## Sc5AgSe8 (I-4)
PET-MAD-S 1.6 (machine-learned potential) results
remark: without LO-TO splitting
maximum zone-center phonon frequency (no LO-TO splitting): 308 cm⁻¹

## Ga2SeS (P-6m2)
DFT-LDA results
remark: without LO-TO splitting
maximum zone-center phonon frequency (no LO-TO splitting): 351 cm⁻¹
measured: GaSe0.5S0.5 (alloy, layered hexagonal, P63/mmc): highest zone-centre phonon 340 cm⁻¹ (Raman spectroscopy)

## Ba2BiVN4 (P4mm)
PET-MAD-S 1.6 (machine-learned potential) results
remark: without LO-TO splitting
maximum zone-center phonon frequency (no LO-TO splitting): 863 cm⁻¹

## zinc-blende AlAs (F-43m)
GGA-PBEsol results
remark: without LO-TO splitting
maximum zone-center phonon frequency (no LO-TO splitting): 353 cm⁻¹
measured: highest zone-centre phonon 363 cm⁻¹ (zinc blende, Raman)

## Li2V2Se3S (P3m1)
r²SCAN results
remark: without LO-TO splitting
maximum zone-center phonon frequency (no LO-TO splitting): 424 cm⁻¹

## TiNb2Ga3 (Cmmm)
HSE results
remark: without LO-TO splitting
maximum zone-center phonon frequency (no LO-TO splitting): 293 cm⁻¹

## BeMgHgSe3 (Cm)
MACE-MPA-0 (machine-learned potential) results
remark: without LO-TO splitting
maximum zone-center phonon frequency (no LO-TO splitting): 469 cm⁻¹

## SrNi2SiGe (I4mm)
HSE results
remark: without LO-TO splitting
maximum zone-center phonon frequency (no LO-TO splitting): 338 cm⁻¹

## MgZrIrIn (F-43m)
DFT-LDA results
remark: without LO-TO splitting
maximum zone-center phonon frequency (no LO-TO splitting): 303 cm⁻¹

## RuPt (P4/mmm)
MACE-MPA-0 (machine-learned potential) results
remark: without LO-TO splitting
maximum zone-center phonon frequency (no LO-TO splitting): 158 cm⁻¹

## Nb3Ag (P4/nmm)
PET-OMat-S (machine-learned potential) results
remark: without LO-TO splitting
maximum zone-center phonon frequency (no LO-TO splitting): 217 cm⁻¹

## Mg2HfPO6 (R3)
SevenNet-0 (machine-learned potential) results
remark: without LO-TO splitting
maximum zone-center phonon frequency (no LO-TO splitting): 770 cm⁻¹

## CdBr2, nanosheet, +1% uniaxial strain in its plane, at right angles to a shortest lattice vector
DFT-LDA results
remark: without LO-TO splitting
maximum zone-center phonon frequency (no LO-TO splitting): 187 cm⁻¹

## MnWB (P4/mbm)
GGA-PBEsol results
remark: without LO-TO splitting
maximum zone-center phonon frequency (no LO-TO splitting): 723 cm⁻¹

## Ba2SrCdTe4 (P2/m)
GGA-PBEsol results
remark: without LO-TO splitting
maximum zone-center phonon frequency (no LO-TO splitting): 141 cm⁻¹

## Ru4Cu (Immm)
PET-OMat-S (machine-learned potential) results
remark: without LO-TO splitting
maximum zone-center phonon frequency (no LO-TO splitting): 237 cm⁻¹